Calculated properties

r2SCAN meta-GGA gives CsRbLi$_{2}$Br$_{4}$ (Imm2) a lattice constant a of 4.335 Å, a lattice constant b of 7.605 Å, a lattice constant c of 15.98 Å, a density of 3.478 g/cm³, a mean distance to the nearest neighbour of 2.780 Å and a shortest distance from Li to its first shell of neighbours of 2.479 Å.
HSE06+D3 predicts that carbon ditelluride (CTe$_{2}$) (P4$_{2}$/mnm) (under an applied pressure of 1 GPa) has a lattice constant a of 6.715 Å, a lattice constant c of 4.517 Å, a density of 4.357 g/cm³, a mean distance to the nearest neighbour of 1.895 Å, a shortest distance from Te to its first shell of neighbours of 1.895 Å and a longest distance from Te to its first shell of neighbours of 1.895 Å.
r2SCAN+rVV10 gives Sn$_{4}$H$_{8}$N$_{2}$S$_{2}$ (C2/c) a lattice constant a of 14.27 Å, a lattice constant b of 5.547 Å, a lattice constant c of 13.35 Å, a density of 3.659 g/cm³, a mean distance to the nearest neighbour of 1.769 Å and a β of the conventional cell of 98.88 °.
r2SCAN+D3(BJ) predicts that Te3Se4 (C2/m) (at 3 GPa) has a lattice constant a of 12.24 Å, a lattice constant b of 3.840 Å, a lattice constant c of 8.727 Å, a density of 6.072 g/cm³, a mean distance to the nearest neighbour of 2.694 Å and a shortest distance from Se to its first shell of neighbours of 2.526 Å.
HSE06 hybrid DFT gives Cd2InSbO6 (R3) (+1.5% uniaxial strain along [0001]) a lattice constant a of 5.525 Å, a lattice constant c of 14.37 Å, a density of 7.308 g/cm³, a mean distance to the nearest neighbour of 2.055 Å, a shortest distance from Sb to its first shell of neighbours of 1.984 Å and a longest distance from Sb to its first shell of neighbours of 2.013 Å. As measured, unstrained Cd2InSbO6 (rhombohedral Mg3TeO6 type, R-3) has a density of 7.01 g/cm³ (X-ray density).
r2SCAN+rVV10 predicts that Pb2STe (Amm2) has a lattice constant a of 4.533 Å, a lattice constant b of 4.362 Å, a lattice constant c of 12.16 Å, a density of 7.925 g/cm³ and a mean distance to the nearest neighbour of 2.852 Å.
r2SCAN meta-GGA predicts that Na$_{6}$AsPS$_{8}$ (Pm) (under uniaxial strain of +2% in the [001] direction) has a lattice constant a of 6.694 Å, a lattice constant b of 8.422 Å, a lattice constant c of 7.469 Å, a density of 1.973 g/cm³, a mean distance to the nearest neighbour of 2.326 Å and a shortest distance from P to its first shell of neighbours of 2.037 Å.
r2SCAN meta-GGA gives Co$_{6}$Sn$_{5}$Al (Cmmm) (+3.6% (010) biaxial strain) a lattice constant a of 4.509 Å, a lattice constant b of 12.58 Å, a lattice constant c of 6.372 Å, a density of 8.948 g/cm³, a mean distance to the nearest neighbour of 2.594 Å and a shortest distance from Co to its first shell of neighbours of 2.567 Å.
DFT (PBEsol) predicts that Mg$_{2}$SnSiN$_{4}$ (I$\bar{4}$) (under uniaxial strain of +1% in the [001] direction) has a lattice constant a of 4.692 Å, a lattice constant c of 8.886 Å, a density of 4.268 g/cm³, a mean distance to the nearest neighbour of 1.886 Å, a shortest distance from Mg to its first shell of neighbours of 2.075 Å and a longest distance from Mg to its first shell of neighbours of 2.114 Å.
r2SCAN meta-GGA gives SnGe$_{2}$SeTe$_{2}$ (I4/mmm) a lattice constant a of 4.233 Å, a lattice constant c of 18.00 Å, a density of 6.156 g/cm³ and a mean distance to the nearest neighbour of 2.947 Å.
DFT (PBEsol) gives CdInSbTe (R3m) a lattice constant a of 4.599 Å, a lattice constant c of 22.60 Å, a density of 5.737 g/cm³ and a mean distance to the nearest neighbour of 2.801 Å.
r2SCAN meta-GGA gives Ag$_{3}$CuS$_{2}$ (I4$_{1}$/a) (-1.6% (001) biaxial strain) a lattice constant a of 9.055 Å, a lattice constant c of 11.07 Å, a density of 6.601 g/cm³, a mean distance to the nearest neighbour of 2.338 Å, a shortest distance from Ag to its first shell of neighbours of 2.449 Å and a longest distance from Ag to its first shell of neighbours of 2.811 Å. As measured, unstrained Ag3CuS2 (jalpaite, I41/amd) has a density of 6.82 g/cm³ (measured density).
r2SCAN meta-GGA gives CaIn5O8 (F-43m) (at 10 GPa) a lattice constant a of 9.104 Å, a density of 6.532 g/cm³, a mean distance to the nearest neighbour of 2.148 Å, a shortest distance from O to its first shell of neighbours of 2.133 Å, a longest distance from O to its first shell of neighbours of 2.196 Å and a change in volume of -6.079 %.
r2SCAN+rVV10 gives Sn$_{3}$PtS$_{6}$Se$_{2}$ (C2/m) a lattice constant a of 24.12 Å, a lattice constant b of 3.677 Å, a lattice constant c of 6.353 Å, a density of 5.507 g/cm³, a mean distance to the nearest neighbour of 2.519 Å and a β of the conventional cell of 105.2 °.
DFT (PBEsol) gives CrAl (Fd$\bar{3}$m) a lattice constant a of 5.873 Å, a density of 5.178 g/cm³, a mean distance to the nearest neighbour of 2.543 Å, a shortest distance from Al to its first shell of neighbours of 2.543 Å and a longest distance from Al to its first shell of neighbours of 2.543 Å.
r2SCAN meta-GGA gives MgIr2Ga2 (P4/mbm) a lattice constant a of 7.235 Å, a lattice constant c of 2.881 Å, a density of 12.07 g/cm³, a mean distance to the nearest neighbour of 2.584 Å, a shortest distance from Mg to its first shell of neighbours of 2.816 Å and a longest distance from Mg to its first shell of neighbours of 3.070 Å.
rev-vdW-DF2 predicts that FeC$_{6}$Sn$_{2}$N$_{6}$ (P$\bar{3}$) has a lattice constant a of 7.139 Å, a lattice constant c of 5.281 Å, a density of 3.202 g/cm³ and a mean distance to the nearest neighbour of 1.372 Å. Measurements on it find a = 7.181, c = 5.364 Å (Rietveld refinement of X-ray and neutron powder diffraction).
r2SCAN meta-GGA predicts that magnesium orthostannate (Mg$_{2}$SnO$_{4}$) (C2/m) (under uniaxial strain of -0.75% in the [100] direction) has a lattice constant a of 10.73 Å, a lattice constant b of 3.171 Å, a lattice constant c of 5.139 Å, a density of 4.826 g/cm³, a mean distance to the nearest neighbour of 1.970 Å and a shortest distance from O to its first shell of neighbours of 1.960 Å. Measurements on unstrained Mg2SnO4 (spinel, Fd-3m) find a density of 4.864 g/cm³ (X-ray density).
r2SCAN meta-GGA gives ordered Zr$_{0.5}$Ti$_{0.5}$Pt$_{5}$ (C2/m) a lattice constant a of 7.858 Å, a lattice constant b of 8.020 Å, a lattice constant c of 6.266 Å, a density of 18.50 g/cm³, a mean distance to the nearest neighbour of 2.738 Å and a β of the conventional cell of 108.2 °.
r2SCAN meta-GGA gives Zr8Co3Cu (C222) (-0.5% biaxial strain in the (010) plane) a lattice constant a of 5.374 Å, a lattice constant b of 9.159 Å, a lattice constant c of 8.945 Å, a density of 7.317 g/cm³, a mean distance to the nearest neighbour of 2.692 Å and a shortest distance from Zr to its first shell of neighbours of 2.650 Å.
r2SCAN meta-GGA gives CoNiGe$_{2}$Si$_{2}$ (R3m) (+1% (0001) biaxial strain) a lattice constant a of 3.903 Å, a lattice constant c of 18.97 Å, a density of 6.351 g/cm³, a mean distance to the nearest neighbour of 2.317 Å, a shortest distance from Si to its first shell of neighbours of 2.248 Å and a longest distance from Si to its first shell of neighbours of 2.389 Å.
DFT (PBEsol) gives LiH$_{3}$N$_{3}$C$_{3}$O$_{3}$Cl (R3m) a lattice constant a of 7.704 Å, a density of 1.736 g/cm³ and a mean distance to the nearest neighbour of 1.262 Å. Experimentally, it has a = 7.708, c = 9.448 Å (synchrotron powder X-ray diffraction).
r2SCAN meta-GGA predicts that ScPd$_{2}$Pb (Fm$\bar{3}$m) has a lattice constant a of 6.647 Å, a density of 10.52 g/cm³ and a mean distance to the nearest neighbour of 2.878 Å. In experiments on it, a = 6.63 Å (powder X-ray diffraction).
r2SCAN meta-GGA predicts that Cu2HgSnS2Se2 (Fmm2) has a lattice constant a of 8.092 Å, a lattice constant b of 8.103 Å, a lattice constant c of 11.21 Å, a density of 6.038 g/cm³ and a mean distance to the nearest neighbour of 2.391 Å.
r2SCAN meta-GGA predicts that β-molybdenum monoboride (+1% (100) biaxial strain) has a lattice constant a of 3.124 Å, a lattice constant b of 8.580 Å, a lattice constant c of 3.114 Å, a density of 8.495 g/cm³, a mean distance to the nearest neighbour of 2.092 Å and a shortest distance from B to its first shell of neighbours of 1.862 Å. When MoB (Cmcm) is measured, a = 3.142, b = 8.496, c = 3.072 Å (on the paper's own axes). When unstrained MoB (β, Cmcm) is measured, the density is 8.4 g/cm³.
DFT (PBEsol) gives NpPt (Cmcm) (+1% (001) biaxial strain) a lattice constant a of 3.950 Å, a lattice constant b of 10.39 Å, a lattice constant c of 4.171 Å, a density of 16.77 g/cm³, a mean distance to the nearest neighbour of 2.805 Å and a shortest distance from Pt to its first shell of neighbours of 2.805 Å.
rev-vdW-DF2 gives tin monosulfide (SnS) (Imm2) (under uniaxial strain of +1% in the [001] direction) a lattice constant a of 4.091 Å, a lattice constant b of 5.809 Å, a lattice constant c of 4.156 Å, a density of 5.070 g/cm³, a mean distance to the nearest neighbour of 2.891 Å and a shortest distance from Sn to its first shell of neighbours of 2.891 Å. In the lab, unstrained SnS (herzenbergite, Pnma) shows a density of 5.2 g/cm³ (from X-ray cell).
DFT (PBEsol) predicts that RbPrSe$_{2}$ (R$\bar{3}$m) (under an applied pressure of 1 GPa) has a lattice constant a of 4.266 Å, a lattice constant c of 23.35 Å, a density of 5.201 g/cm³, a mean distance to the nearest neighbour of 3.037 Å, a shortest distance from Se to its first shell of neighbours of 2.922 Å and a longest distance from Se to its first shell of neighbours of 2.922 Å. Measurements on RbPrSe2 (R-3m) at ambient pressure find a = 4.352, c = 23.655 Å (153 K, diffraction).
r2SCAN meta-GGA predicts that zinc diphosphide (ZnP$_{2}$) (R3m) has a lattice constant a of 3.326 Å, a lattice constant c of 14.91 Å, a density of 4.440 g/cm³, a mean distance to the nearest neighbour of 2.427 Å, a shortest distance from Zn to its first shell of neighbours of 2.601 Å and a longest distance from Zn to its first shell of neighbours of 2.686 Å. Measurements on ZnP2 (β, monoclinic, P21/c) find a density of 3.55 g/cm³.
rev-vdW-DF2 predicts that SnW$_{2}$S$_{8}$ (P$\bar{3}$m1) has a lattice constant a of 7.161 Å, a lattice constant c of 6.532 Å, a density of 4.253 g/cm³ and a mean distance to the nearest neighbour of 2.234 Å.
r2SCAN meta-GGA predicts that HfTaC$_{2}$ (R$\bar{3}$m) has a lattice constant a of 3.208 Å, a lattice constant c of 15.77 Å, a density of 13.59 g/cm³, a mean distance to the nearest neighbour of 2.258 Å, a shortest distance from Hf to its first shell of neighbours of 2.299 Å and a longest distance from Hf to its first shell of neighbours of 2.299 Å. In the lab, Ta0.5Hf0.5C (alloy, rock salt, Fm-3m) shows a density of 13.6 g/cm³ (X-ray diffraction).
HSE06 hybrid DFT predicts that triclinic magnesium pyrovanadate (under uniaxial strain of +0.5% in the [010] direction) has a lattice constant a of 4.905 Å, a lattice constant b of 5.454 Å, a lattice constant c of 10.66 Å, a density of 3.251 g/cm³, a mean distance to the nearest neighbour of 1.745 Å and a shortest distance from V to its first shell of neighbours of 1.615 Å. In the lab, Mg2V2O7 (triclinic, P-1) shows a = 4.93, b = 5.42, c = 10.679 Å (powder XRD, on the paper's own axes). In the lab, unstrained Mg2V2O7 (triclinic, P-1) shows a density of 3.1 g/cm³.